Computed values

EAM (force field) gives Ni5Cu (space group Cm, No. 8) an average volume per atom of 11.2 Å³ per atom. PET-MAD-S 1.6 (machine-learned potential) gives MoAs2 (space group C2/m) an average volume per atom of 17.2 Å³ per atom. In experiments on MoAs2 (C2), the volume is 16.77 Å³/atom (diffraction). PBEsol gives Co3Au (space group Pm-3m, No. 221) an average volume per atom of 12.1 Å³ per atom. GFN1-xTB (tight binding) predicts that ordered AlAs0.5P0.5 (space group P-4m2, No. 115) has an average volume per atom of 21.4 Å³ per atom. PBEsol predicts that wolframite-type scandium orthotantalate (space group P2/c, No. 13) has an average volume per atom of 11.6 Å³ per atom. r2SCAN gives Hf2ZrAl (space group Pmm2, No. 25) an average volume per atom of 20.9 Å³ per atom. PBEsol gives Li3AgC2O6 (space group P1, No. 1) an average volume per atom of 10.7 Å³ per atom. PBEsol gives α-tungsten monoboride (space group I41/amd, No. 141) an average volume per atom of 10.3 Å³ per atom. When WB (I41/amd) is measured, the volume is 10.27 Å³/atom (diffraction). PBEsol gives Sr2PdAu3Ge4 (space group C222, No. 21) an average volume per atom of 20.6 Å³ per atom. PBEsol gives rocksalt nickelous oxide (remark: not the ground state) an average volume per atom of 8.7 Å³ per atom. In experiments on it, the volume is 9.12 Å³/atom (diffraction). PBEsol predicts that NbVC (space group P21/m, No. 11) has an average volume per atom of 12.3 Å³ per atom. r2SCAN predicts that Mg2Cu2SnSb (space group Pmn21, No. 31) has an average volume per atom of 19.6 Å³ per atom.